GGA-PBEsol run on TeO2 (tellurium(IV) oxide) in No. 15 finished: cell volume per atom = 16.0 Å³ per atom; vs measured: TeO2 (P41212): volume = 14.70 Å³/atom (diffraction)
r²SCAN+rVV10 run on NaSnSe2 in R-3m finished: cell volume per atom = 24.6 Å³ per atom
r²SCAN+rVV10 run on CsSb2 in No. 12 finished: cell volume per atom = 39.8 Å³ per atom
r²SCAN+rVV10 run on RbBe2F5 in No. 150 finished: cell volume per atom = 13.8 Å³ per atom; vs measured: RbBe2F5 (P1): volume = 14.31 Å³/atom (diffraction)
r2SCAN meta-GGA run on Sc2TcIn in No. 225 finished: cell volume per atom = 19.2 Å³ per atom
optB86b-vdW run on SrSnSe2 in Cc finished: cell volume per atom = 29.3 Å³ per atom
r2SCAN meta-GGA run on Ni2PtGe in No. 140 finished: cell volume per atom = 12.6 Å³ per atom
r²SCAN+rVV10 run on Mg5TaO3N3 in Cm finished: cell volume per atom = 9.8 Å³ per atom